Calculated properties

Within DFT-r2SCAN, ScBiO4 (space group Cmmm) (-0.5% biaxial strain in the (010) plane) is found to have an onset of the high-absorption region (α ≥ 10/μm) of 2.687 eV, a R(589 nm) of 18.88 %, an index of refraction at 589 nm of 2.503, an optical extinction coefficient at a wavelength of 589 nm of 0.265, an index of refraction at 193 nm of 2.727 and an optical extinction coefficient at a wavelength of 193 nm of 1.365.
bcc Pb (+1% [001] uniaxial strain, lateral dimensions fixed) was studied in DFT-r2SCAN, where its calculated E_gap equals 0.0 eV. In the lab, unstrained Pb (Fm-3m) shows a band gap of 0 eV (a metal, no gap).
In2Au5Cu (space group Pmm2) (biaxially strained by +2% in the (010) plane) was studied in MACE-MPA-0 (machine-learned potential), where its average volume per atom equals 19 Å^3/atom.
PdMoWV (space group P4/nmm) was studied in PET-OMat-S (machine-learned potential), where its energy per atom referenced to the I4mm atomic arrangement equals 43.94 meV atom⁻¹.
Tl3AlNi6Y2 (space group C2/m) (biaxially strained by +2% in the (100) plane) was studied in DFT-r2SCAN, where its DOS within ~0.4 eV of E_F equals 0.824 states/eV per atom, its strain energy E_s equals 4.425 meV atom⁻¹ and its mean in-plane normal stress in the tension-positive convention equals 2.039 GPa.
Within BEEF-vdW, Ca2AlNbO6 (space group Fm-3m) (on the lattice of Sr2AlNbO6) is found to have a bulk modulus B_0 of 140 GPa.
Within SevenNet-l3i5 (machine-learned potential), NaCs3O8 (space group C2/m) is found to have a formation energy of -0.8 eV per atom.
CSi4 (space group Imm2) was studied in PET-OMAD-S (machine-learned potential), where its bulk modulus B_0 equals 111 GPa.
Within r2SCAN+D3(BJ), C4H4Br2HgN2 (space group C2/c) is found to have an average volume per atom of 14 Å^3/atom. Experimentally, C4H4Br2HgN2 (C2/c) has a volume of 14.99 Å³/atom (293 K, diffraction).
Hf2InN (space group R-3m) was studied in DFT-PBEsol, where its average volume per atom equals 16 Å^3/atom.
Sn3Sc2N4 (space group P-3m1) was studied in rSCAN, where its DOS within ~0.2 eV of E_F equals 0.116 states/eV per atom.
Rh3Ta (space group I4/mmm) was studied in DFT-PBEsol, where its calculated E_gap equals 0.0 eV.